DFT results

## Sc2ZnN (Cmcm), (001) surface, 4.4 Å film
DFT-HSE06 results
work function: 2.8 eV

## Co3Fe(11-20) slab (R-3m, no. 166), 6.2 Å film
DFT-r2SCAN results
magnetic moment: 2.1 μB per atom

## tellurobismuthite (Bi2Te3), substitutional silicon impurity at the bismuth site, 1 in 14
N12 results
calculated largest spacing between adjacent energy levels near the Fermi level: 0.285 eV
calculated E_LUMO − E_HOMO: 0.000 eV
expt.: undoped Bi2Te3 (rhombohedral tetradymite, R-3m): band gap = 0.17 eV

## GdO4V (I4_1/amd, no. 141), substitutional iridium impurity at the vanadium site, 1 in 6
DFT-HSE06 results
remark: doubtful
calculated largest spacing between adjacent energy levels near the Fermi level: 2.026 eV

## Ta2WMo (P4mm)
PET-OMAD-S (machine-learned potential) results
remark: without LO-TO splitting
highest Γ-point phonon frequency: 235 cm⁻¹

## CaNbO4(110) slab (P-1, no. 2), 7.5 Å film
DFT-HSE06 results
E_vac − E_VBM: 7.0 eV

## Cr3Si-type Mo3Si, substitutional rhodium impurity at the molybdenum site, 1 in 24
PET-OMat-S (machine-learned potential) results
substitution energy: 0.5 eV

## CuMgRhSn (F-43m, no. 216)
DFT-HSE06 results
near-Fermi-level density of states (DOS, window half-width ≈ 0.4 eV): 0.321 states/eV per atom

## Sr2Cu4SnGe3 (P-4m2), neutral Sr vacancy, 30-atom cell, from the pure elements
DFT-r2SCAN results
defect formation enthalpy ΔHf: 3.8 eV

## Cd4MgS2Se3 (Cm, no. 8), neutral sulfur vacancy (next to 4 Cd), 30-atom cell, from the pure elements
PET-OMat-S (machine-learned potential) results
defect formation enthalpy ΔHf: 2.7 eV

## HfNi3Si5Ti3 (Pm, no. 6), neutral silicon vacancy (next to 2 Hf, 6 Si and 4 Ti), 24-atom cell
DFT-HSE06 results
near-Fermi-level density of states (DOS, window half-width ≈ 0.4 eV): 0.483 states/eV per atom

## MnP-type AsRh(100) slab, 8.4 Å film
DFT (LDA) results
work function: 5.1 eV